wurtzite ZnO (P63mc), +3% shear strain between [1-100] and [11-20] by BLYP => calculated minimum direct band gap 0.944 eV; vs expt.: unstrained ZnO (adamantine, P63mc): band gap = 3.3 eV (300 K)
MgZnO$_2$ (P-6m2, No. 187), +3% biaxial strain in the (10-10) plane by DD-RSH-CAM => calculated minimum direct band gap 5.148 eV; vs expt.: MgZnO2 (alloy, P63mc): band gap = 4.5 eV (film)